Sc2(TeO3)3 (P21/c): theory against experiment

### Volume
| source | value | notes |
|---|---|---|
| experiment | 14.97 Å³/atom | 298 K, diffraction |
| DFT (r2SCAN) | 15.17 Å³/atom | calculated |